Computed values

Task: estimate the r2SCAN result for Cu4 Dy4 Rb2 S9 (space group C2/m).
Answer: volume 21.6 Å³ per atom

Task: estimate the r2SCAN+rVV10 result for Fr8I3Br4 (space group C2/m).
Answer: volume 58.5 Å³ per atom

Task: estimate the r2SCAN result for Fr3Rh2H9 (space group P63/mmc).
Answer: volume 19.8 Å³ per atom

Q: What does r2SCAN give for Co3 N3 Ti4 Y2 (space group C2/c)?
A: The volume is 13.2 Å³ per atom.

Q: What does r2SCAN+rVV10 give for F1 Ta1 Ti1 (space group Cm)?
A: The volume is 14.7 Å³ per atom.

Q: What does r2SCAN give for LiMgInF6 (space group P42nm)?
A: The volume is 11.7 Å³ per atom.

Task: estimate the r2SCAN result for ZrTi3In3 (space group P63/m).
Answer: volume 20.0 Å³ per atom

Q: What does r2SCAN give for Ca3 Ge3 Ir2 (space group Cmcm)?
A: The volume is 21.0 Å³ per atom.

Q: What does r2SCAN give for Cu2 Ga2 Sc1 (space group Immm)?
A: The volume is 15.3 Å³ per atom.

Task: estimate the r2SCAN result for Fe1 Mg1 Zr2 (space group P4/mmm).
Answer: volume 19.7 Å³ per atom

Task: estimate the r2SCAN+U result for Mn7 O48 P12 V1 (space group P1).
Answer: volume 11.4 Å³ per atom

Task: estimate the r2SCAN result for Cr3 Si1 W2 (space group R3̄m).
Answer: volume 12.9 Å³ per atom

Q: What does r2SCAN give for Au1 C2 Si1 Ti4 (space group P6̄m2)?
A: The volume is 13.3 Å³ per atom.

Task: estimate the r2SCAN+rVV10 result for Bi1 Sr2 Te1 (space group Cmcm).
Answer: volume 36.7 Å³ per atom

Task: estimate the r2SCAN+rVV10 result for LiSrTeI (space group R-3m).
Answer: volume 34.7 Å³ per atom

Q: What does r2SCAN give for Bi2 Mg1 Pt2 Ti1 (space group I4̄2d)?
A: The volume is 21.8 Å³ per atom.

Task: estimate the r2SCAN+rVV10 result for Ba2 S4 Ti1 (space group I4/mmm).
Answer: volume 25.2 Å³ per atom
Experimentally, Ba2 S4 Ti1 (Pnma) has a volume of 27.27 Å³/atom (diffraction).

Task: estimate the r2SCAN result for Pt4 Si6 Y3 (space group P2₁/m).
Answer: volume 17.6 Å³ per atom

Q: What does r2SCAN give for B1 N1 Zr3 (space group Cmcm)?
A: The volume is 15.0 Å³ per atom.

Task: estimate the r2SCAN result for ordered Ba₀.₅Ca₀.₅MgIn₂ (space group R3̄m).
Answer: volume 29.5 Å³ per atom

Task: estimate the r2SCAN result for As4 Ni1 Rh1 (space group P2₁/c).
Answer: volume 16.8 Å³ per atom

Task: estimate the r2SCAN result for La15MgIn4 (space group P4/mmm).
Answer: volume 32.9 Å³ per atom

Q: What does r2SCAN+rVV10 give for KUH2Cl8 (space group P-1)?
A: The volume is 27.5 Å³ per atom.

Task: estimate the r2SCAN+rVV10 result for Rb2 S3 Zr1 (space group Cmcm).
Answer: volume 30.4 Å³ per atom